First-principles data

When monoclinic ordered Hf0.25Zr0.25Ti0.5O2 (Pm, monoclinic) is calculated with GGA-PBE, the density ρ is 5.798 g/cm3, the average nearest-neighbor distance is 2.002 Å, the a is 4.747 Å, the lattice parameter b is 3.129 Å, the lattice parameter c is 9.514 Å and the conventional-cell β is 90.06 deg.
We ran GGA-PBEsol on Pt2LiAg3H4 (C2) and found that its density ρ is 10.86 g/cm3, its average nearest-neighbor distance is 1.790 Å, its a is 4.678 Å, its lattice parameter b is 10.39 Å, its lattice parameter c is 4.684 Å and its conventional-cell β is 103.2 deg.
We ran GGA-PBEsol on monoclinic ordered In0.8Al0.2As0.4P0.4Sb0.2 (C2, monoclinic) and found that its density ρ is 5.068 g/cm3, its average nearest-neighbor distance is 2.512 Å, its a is 13.34 Å, its lattice parameter b is 5.996 Å, its lattice parameter c is 9.464 Å and its conventional-cell β is 134.8 deg.
When In2GaAlAsN3 (Pm) is calculated with GGA-PBE, the density ρ is 5.699 g/cm3, the average nearest-neighbor distance is 2.059 Å, the a is 5.815 Å, the lattice parameter b is 3.536 Å, the lattice parameter c is 6.285 Å and the conventional-cell β is 91.47 deg.
When triclinic CsZnBAsPO8 (P1, triclinic) is calculated with DFT-LDA, the density ρ is 4.006 g/cm3, the average nearest-neighbor distance is 1.677 Å, the a is 7.499 Å, the lattice parameter b is 7.772 Å, the lattice parameter c is 7.968 Å and the average distance between P and its 4 nearest neighbours is 1.541 Å.
We ran GGA-PBEsol on orthorhombic BaSrZrSnO6 (Pmmm, orthorhombic) and found that its density ρ is 6.281 g/cm3, its average nearest-neighbor distance is 2.226 Å, its a is 4.143 Å, its lattice parameter b is 5.813 Å, its lattice parameter c is 5.828 Å and its average distance between Ba and its 12 nearest neighbours is 2.929 Å.
We ran GGA-PBEsol on SiGe3As4O2 (P1) and found that its density ρ is 4.644 g/cm3, its average nearest-neighbor distance is 2.023 Å, its a is 6.102 Å, its lattice parameter b is 6.132 Å, its lattice parameter c is 6.245 Å and its average distance between each Si atom and its closest neighbour is 1.656 Å.
When monoclinic ordered AlAs0.5P0.25Sb0.25 (Pm, monoclinic) is calculated with GGA-PBE, the density ρ is 3.501 g/cm3, the average nearest-neighbor distance is 2.467 Å, the a is 5.785 Å, the lattice parameter b is 4.099 Å, the lattice parameter c is 8.210 Å and the conventional-cell β is 90.03 deg.
We ran GGA-PBEsol on 2H-SiC (P63mc) and found that its density ρ is 3.214 g/cm3, its average nearest-neighbor distance is 1.884 Å and its average distance between C and its 4 nearest neighbours is 1.888 Å. Measurements on it find a density of 3.2 g/cm³ (2H wurtzite, single crystal, X-ray density, X-ray diffraction).
We ran GGA-PBEsol on Ca3La3CdPb (R-3m) and found that its density ρ is 5.686 g/cm3, its average nearest-neighbor distance is 3.476 Å, its a is 6.953 Å, its lattice parameter c is 17.92 Å, its average distance between Pb and its 12 nearest neighbours is 3.538 Å and its average distance between Cd and its 12 nearest neighbours is 3.538 Å.
We ran GGA-PBEsol on orthorhombic Sc3Cu2AuSi3 (Amm2, orthorhombic) and found that its density ρ is 6.409 g/cm3, its average nearest-neighbor distance is 2.535 Å, its a is 3.929 Å, its lattice parameter b is 11.03 Å, its lattice parameter c is 6.495 Å and its average distance between Cu and its 12 nearest neighbours is 2.789 Å.
We ran GGA-PBE on cubic Hg3SI (Pm-3m, cubic) and found that its density ρ is 8.008 g/cm3, its average nearest-neighbor distance is 2.925 Å, its a is 5.403 Å and its average distance between Hg and its 2 nearest neighbours is 2.702 Å.
We ran PBE+D3(BJ) on monoclinic ordered Bi2Se0.5S2.5 (Pm, monoclinic) and found that its density ρ is 6.878 g/cm3, its average nearest-neighbor distance is 2.786 Å, its a is 6.985 Å, its lattice parameter b is 4.032 Å, its lattice parameter c is 9.503 Å and its conventional-cell β is 104.1 deg.
We ran GGA-PBEsol on triclinic Zn3InAl6 (P1, triclinic) and found that its density ρ is 4.711 g/cm3, its average nearest-neighbor distance is 2.756 Å, its a is 5.036 Å, its lattice parameter b is 5.585 Å, its lattice parameter c is 6.493 Å and its average distance between Zn and its 12 nearest neighbours is 2.862 Å.
When monoclinic HfTa2Ge4Si2 (P2, monoclinic) is calculated with GGA-PBEsol, the density ρ is 10.38 g/cm3, the average nearest-neighbor distance is 2.625 Å, the a is 4.910 Å, the lattice parameter b is 6.767 Å, the lattice parameter c is 4.920 Å and the conventional-cell β is 119.8 deg.
We ran GGA-PBEsol on cubic LiAg3Cl4 (Pm-3m, cubic) and found that its density ρ is 4.976 g/cm3, its average nearest-neighbor distance is 2.701 Å, its a is 5.402 Å, its average distance between Li and its 6 nearest neighbours is 2.701 Å and its average distance between Ag and its 6 nearest neighbours is 2.701 Å.
We ran GGA-PBEsol on trigonal Mg3Cd3Zn6Se11S (P31m, trigonal) and found that its density ρ is 4.821 g/cm3, its average nearest-neighbor distance is 2.470 Å, its a is 7.082 Å, its lattice parameter c is 13.50 Å, its average distance between S and its 4 nearest neighbours is 2.410 Å and its average distance between Se and its 4 nearest neighbours is 2.526 Å.
When monoclinic PbSiSn2 (Cm, monoclinic) is calculated with GGA-PBEsol, the density ρ is 6.118 g/cm3, the average nearest-neighbor distance is 2.678 Å, the a is 14.88 Å, the lattice parameter b is 4.473 Å, the lattice parameter c is 7.824 Å and the conventional-cell β is 99.68 deg.
We ran GGA-PBE on Sn3SiC4 (P-43m) and found that its density ρ is 6.110 g/cm3, its average nearest-neighbor distance is 2.035 Å, its a is 4.898 Å, its average distance between Si and its 4 nearest neighbours is 1.944 Å and its average distance between Sn and its 4 nearest neighbours is 2.186 Å.
We ran GGA-PBEsol on tetragonal ordered CsI0.5Br0.5 (P4/mmm, tetragonal) and found that its density ρ is 3.795 g/cm3, its average nearest-neighbor distance is 3.725 Å, its average distance between I and its 6 nearest neighbours is 3.725 Å and its average distance between Br and its 6 nearest neighbours is 3.725 Å.
When tetragonal Ag4CaCdN2I2 (I4/mmm, tetragonal) is calculated with GGA-PBE, the density ρ is 7.001 g/cm3, the average nearest-neighbor distance is 2.512 Å, the a is 6.628 Å, the lattice parameter c is 9.350 Å and the average distance between Ca and its 2 nearest neighbours is 2.452 Å.
When monoclinic cadmium pyrovanadate (Cd2V2O7) (C2/m, monoclinic) is calculated with DFT-LDA, the density ρ is 4.947 g/cm3, the average nearest-neighbor distance is 1.787 Å, the a is 6.837 Å, the lattice parameter b is 8.889 Å, the lattice parameter c is 4.967 Å and the conventional-cell β is 102.7 deg. Experiment gives it a = 7.079, c = 4.976 Å (powder X-ray diffraction, on the paper's own axes).
We ran GGA-PBE on monoclinic Co2CuAu3In6 (P2/m, monoclinic) and found that its density ρ is 9.700 g/cm3, its average nearest-neighbor distance is 2.763 Å, its a is 5.518 Å, its lattice parameter b is 9.287 Å, its lattice parameter c is 5.606 Å and its conventional-cell β is 119.5 deg.
When orthorhombic Mo3FeCo2B3 (Amm2, orthorhombic) is calculated with GGA-PBEsol, the density ρ is 9.032 g/cm3, the average nearest-neighbor distance is 2.210 Å, the a is 3.167 Å, the lattice parameter b is 9.940 Å, the lattice parameter c is 5.770 Å and the average distance between Fe and its 12 nearest neighbours is 2.425 Å.